DFT results

* CrMo$_7$N$_8$ (P3m1, #156): WC (remark: doubtful: it includes the strain energy of another functional's geometry) formation energy per atom -0.60 eV atom⁻¹
* zinc-blende ZnS (F$\bar{4}$3m, #216), (001) plane strained biaxially by -2.4%: PBE m$_h$* (harmonic average over directions) 0.367 m0, E$_{strain}$ 7.014 meV atom⁻¹, average in-plane normal stress (+ tensile, − compressive) -2.272 GPa; vs measured: unstrained ZnS (zincblende, F-43m): hole mass 0.59 m_e (300 K)
* HgCdSeTe (R3m, #160): PBE average volume per atom 33.3 A^3/atom
* Ni$_8$Ge$_3$Si (Pmm2, #25): r2SCAN average volume per atom 11.3 A^3/atom
* Ga$_5$Al$_3$As$_2$Sb$_6$ (Pm, #6), uniaxial strain ∥ [010]: +0.8%: PBEsol computed band gap E$_g$ 0.00 eV
* VHfAs$_2$Cl$_2$ (P2/m, #10), at p = 0.5 GPa: rVV10 density of states N(E) averaged over approximately E$_F$ ± 0.2 eV 0.467 states/eV per atom, spin polarization ratio near the Fermi energy 31.54 %, maximum spin magnetic moment on a single atom 0.953 μ_B
* Fe$_2$SbTe (P$\bar{6}$m2, #187), uniaxial strain ∥ [0001]: -1.6%: PBEsol cell parameter a 3.988 Å, cell length c 4.857 Å, density 8.961 g cm⁻³, nearest-neighbor distance averaged over all atoms 2.514 Å, shortest Sb–X distance (X in the first shell) 2.604 Å, maximum distance from Sb to its first-shell neighbors 2.604 Å
* zinc-blende gallium phosphide: PBE formation energy per atom -0.43 eV atom⁻¹; vs measured: formation enthalpy -100 kJ/mol (298 K, thermochemical tables)
* TaTiN$_2$ (Amm2, #38): MACE-MPA-0 (machine-learned potential) lowest zone-center optical phonon frequency (negative if imaginary) 105.4 cm-1
* zinc-blende SiGe (F$\bar{4}$3m, #216): r2SCAN formation energy per atom 0.02 eV atom⁻¹
* Cr$_4$S$_3$Se$_3$ (R3, #146), uniaxial strain ∥ [0001]: +1.6%: PBE computed band gap E$_g$ 0.17 eV
* MgZr$_2$O$_5$ (Cmcm, #63): r2SCAN (remark: doubtful: it includes the strain energy of another functional's geometry) formation energy per atom -3.56 eV atom⁻¹